AgCd2InSe4 (I-42m), Au substituting for Ag, 1 in 4 | HSE | calculated widest band gap in the vicinity of the Fermi level 0.998 eV | calculated HOMO-LUMO gap 0.998 eV
SrBi$_2$Al$_2$O$_7$ (#155), lead incorporated on the bismuth sublattice, site fraction 1/8 | DD-RSH-CAM (remark: doubtful) | calculated widest band gap in the vicinity of the Fermi level 3.283 eV
SrCaHf$_2$O$_6$ (#44), neutral oxygen vacancy (site 1 of 3), 30 atoms per supercell | HSE | calculated widest band gap in the vicinity of the Fermi level 3.438 eV | calculated HOMO-LUMO gap 1.698 eV
KBiSSe (#160), neutral selenium interstitial, 28 atoms per supercell | HSE12 | calculated widest band gap in the vicinity of the Fermi level 1.801 eV | calculated HOMO-LUMO gap 1.801 eV
NbVO$_5$ (#62), carbon incorporated on the oxygen sublattice (site 3 of 4), site fraction 1/20 | HSE | calculated widest band gap in the vicinity of the Fermi level 2.143 eV | calculated HOMO-LUMO gap 2.143 eV | total spin magnetic moment of the cell 2 μ_B | max. atomic spin moment m$_s$ 0.886 μ_B
beta-UCdO$_4$, neutral cadmium vacancy, 24 atoms per supercell | GGA-PBEsol | calculated widest band gap in the vicinity of the Fermi level 1.926 eV | calculated HOMO-LUMO gap 0.000 eV
Cu$_2$HgSiS$_2$Se$_2$ (#5), neutral sulfur vacancy, 32 atoms per supercell | HISS | calculated widest band gap in the vicinity of the Fermi level 1.416 eV | calculated HOMO-LUMO gap 1.416 eV
BaMgBiF (P4/nmm), S substituting for F, 1 in 8 | HSE | calculated widest band gap in the vicinity of the Fermi level 1.335 eV | calculated HOMO-LUMO gap 0.000 eV | max. atomic spin moment m$_s$ 0.114 μ_B [observed: undoped BaMgBiF (LaOAgS-type (1111) tetragonal, P4/nmm): band gap 0.9 eV (powder, diffuse reflectance)]
LaCu2BiO2Te2 (P4mm), neutral Te vacancy (site 2 of 2), 32-atom cell | HSE | calculated widest band gap in the vicinity of the Fermi level 0.569 eV | calculated HOMO-LUMO gap 0.569 eV
BaAl$_2$S$_4$ (#125), neutral sulfur vacancy, 28 atoms per supercell | HSE | calculated widest band gap in the vicinity of the Fermi level 3.202 eV | calculated HOMO-LUMO gap 3.202 eV [observed: undoped BaAl2S4 (cubic, Pa-3): band gap 4.1 eV]
In$_4$AlP$_4$As (#44), cadmium incorporated on the indium sublattice (site 3 of 4), site fraction 1/12 | HSE | calculated widest band gap in the vicinity of the Fermi level 1.362 eV | calculated HOMO-LUMO gap 0.000 eV
MnCO3 (P2/c), Ge substituting for C, 1 in 6 | HISS (remark: not the ground state) | calculated widest band gap in the vicinity of the Fermi level 5.222 eV | calculated HOMO-LUMO gap 5.222 eV | total spin magnetic moment of the cell 30 μ_B | max. atomic spin moment m$_s$ 4.466 μ_B
beta-BaV$_2$P$_4$O$_{14}$, chlorine incorporated on the oxygen sublattice (site 5 of 7), site fraction 1/28 | r²SCANh | calculated widest band gap in the vicinity of the Fermi level 1.165 eV | calculated HOMO-LUMO gap 0.299 eV | total spin magnetic moment of the cell 9 μ_B | max. atomic spin moment m$_s$ 1.979 μ_B
thortveitite-type Ca$_2$As$_2$O$_7$, phosphorus incorporated on the arsenic sublattice, site fraction 1/6 | HSE | calculated widest band gap in the vicinity of the Fermi level 5.789 eV | calculated HOMO-LUMO gap 5.789 eV
In$_3$AlAs$_2$Sb$_2$ (#38) | HSE | calculated widest band gap in the vicinity of the Fermi level 0.425 eV | calculated HOMO-LUMO gap 0.425 eV
ordered Si$_{0.5}$Ge$_{0.5}$ (#187) | HSE | calculated widest band gap in the vicinity of the Fermi level 0.890 eV | calculated HOMO-LUMO gap 0.890 eV [observed: Si0.5Ge0.5 (alloy, amorphous): optical gap 1.45 eV (film, hydrogenated a-Si,Ge:H, about 50 at.% Ge, glow discharge, Tauc plot)]